In the lab, ZrN (Fm-3m) shows a formation enthalpy of -365.3 kJ/mol (298 K, NIST-JANAF thermochemical tables).
Task: estimate the rev-vdW-DF2 result for rock-salt ZrN (space group Fm-3m) (remark: doubtful: it includes the strain energy of another functional's geometry).
Answer: formation energy -1.96 eV/atom

Task: estimate the LDA result for the (100) facet of C54 titanium disilicide (3.6-Å-thick slab).
Answer: density of states within about 0.2 eV of the Fermi level 0.733 states/eV per atom

Q: What does PBEsol give for the (10-10) facet of hexagonal close-packed ruthenium (14.0-Å-thick slab)?
A: The surface energy is 3.40 J/m2.

Q: What does vdW-DF-cx give for TaMoS4 (space group P-6m2)?
A: The density of states within about 0.4 eV of the Fermi level is 0.335 states/eV per atom.

Task: estimate the PET-MAD-S 1.6+D3(BJ) (machine-learned potential) result for SnGeSb4Te8 (space group Cm).
Answer: volume 31.9 Å³/atom

Q: What does optB88-vdW give for the (010) facet of AlGaScN3 (space group Imm2, orthorhombic) (4.4-Å-thick slab)?
A: The ionization potential is 4.57 eV.

Q: What does PBEsol give for PtPdTe2 (space group C2/m, monoclinic)?
A: The density of states within about 0.2 eV of the Fermi level is 0.514 states/eV per atom.

Task: estimate the PET-OMat-S (machine-learned potential) result for Ni3FeB2 (space group Fmm2, orthorhombic) (remark: not the ground state).
Answer: shear modulus (Hill average) 97.40 GPa, Young's modulus (Hill average) 258.1 GPa, Poisson's ratio (Hill average) 0.325, longitudinal speed of sound in a polycrystal 6.864 km/s, transverse speed of sound in a polycrystal 3.497 km/s and elastic Debye temperature 564.9 K

Q: What does LDA give for Ti3CN2 (space group P-3m1, trigonal)?
A: The density of states within about 0.2 eV of the Fermi level is 0.364 states/eV per atom.

Measurements on Au (Fm-3m) find a shear modulus of 28 GPa (fcc, 293 K), a Young's modulus of 78 GPa (fcc), a C11 of 186 GPa (fcc, single crystal, 298 K), a C12 of 164.5 GPa (single crystal), a C44 of 42 GPa (cubic, single crystal, 296.5 K) and a Poisson's ratio of 0.42.
Q: What does PET-OMAD-S (machine-learned potential) give for Au (space group Fm-3m)?
A: The shear modulus (Hill average) is 17.57 GPa, the Young's modulus (Hill average) is 50.86 GPa, the elastic constant C11 is 176.6 GPa, the elastic constant C12 is 152.9 GPa, the elastic constant C44 is 22.93 GPa and the Poisson's ratio (Hill average) is 0.447.

Task: estimate the MACE-MPA-0 (machine-learned potential) result for Zn3CdMg2O6 (space group Pmmm, orthorhombic).
Answer: volume 10.7 Å³/atom

Task: estimate the PBE+D3(BJ) result for Mo2WS6 (space group Cm, monoclinic).
Answer: mean spacing of the layers 5.997 Å